Calculated properties

We ran PBE on galena (PbS) [Fm-3m] (-1% biaxial strain in the (001) plane) and found that its energy relative to the unstrained structure is 2.456 meV/atom and its average in-plane stress (tensile positive) is -1.471 GPa. When NaFeMnO4 [Imma] is calculated with PBE, the average volume per atom is 11.4 Å3/atom. When ordered In0.25Ga0.75Se0.75S0.25 [P3m1, trigonal] (+1% [0001] uniaxial strain) is calculated with LDA, the hole effective mass (harmonic mean over directions) is 0.224 m_e, the energy relative to the unstrained structure is 0.155 meV/atom and the uniaxial stress σ (positive in tension) is 0.321 GPa. When PbLaFe2O6 [R32, rhombohedral] is calculated with PBE, the electronic DOS in a window of about ±0.2 eV centered on the Fermi energy is 0.343 states/eV per atom, the spin polarisation in the vicinity of the Fermi level is -47.49 % and the maximum site-projected spin moment is 2.791 μB. When L12 Fe3Ge is calculated with r²SCAN, the magnetic moment is 1.96 μB/atom. Experimentally, it has a saturation moment per atom of 1.65 μB (cubic). We ran r²SCAN on CsCl-type RbI (biaxially strained by +1% in the (001) plane) (remark: without LO-TO splitting) and found that its ω_max(Γ) is 61 cm-1. Experimentally, RbI (Fm-3m) has a highest zone-centre phonon of 76 cm⁻¹ (film, far-infrared transmission). When ordered ZnSe0.8Te0.2 [I-4m2, tetragonal] is calculated with PBE0, the calculated direct band gap is 2.821 eV. We ran PET-OMat-S (machine-learned potential) on Ta2Nb2Si3Ge [Pm] (-1.5% biaxial strain in the (001) plane) and found that its energy relative to the unstrained structure is 3.142 meV/atom and its average in-plane stress (tensile positive) is -2.087 GPa. When BAlSbAs [P1, triclinic] is calculated with LDA (remark: doubtful: it includes the strain energy of another functional's geometry), the energy difference ΔE with respect to the Pm arrangement having 50% dissimilar-atom pairs is -55.79 meV/atom. We ran r²SCAN+rVV10 on ordered W0.5Mo0.5O2 [P-6m2, hexagonal] and found that its hole effective mass (harmonic mean over directions) is 0.494 m_e. When Cd3B2Pb3C2 [P-6m2, hexagonal] (pressurized to 16 GPa) is calculated with PBE, the calculated electronic band gap is 0.00 eV. When ZrP2 [Pnma, orthorhombic] (+1% [010] uniaxial strain) is calculated with PBE, the longest Zr–neighbour distance in the first coordination sphere is 2.816 Å and the avg. transverse strain εT is -0.213 %. When Mn2RuCoGe2 [P-6m2, hexagonal] is calculated with PET-OMat-S (machine-learned potential), the average volume per atom is 13.2 Å3/atom. We ran PBEsol on CaSrSn2O6 [P4/mmm] (at 6 GPa) (remark: doubtful) and found that its hole effective mass (harmonic mean over directions) is 0.943 m_e. When Co3Cu3Sn2 [R-3m, rhombohedral] is calculated with MACE-MPA-0 (machine-learned potential) (remark: without LO-TO splitting), the ω_max(Γ) is 215 cm-1. We ran LDA on RbSO2F [P21/m] (+2% biaxial strain in the (001) plane, other dimensions held) (remark: doubtful) and found that its electron effective mass m* is 1.89 m_e.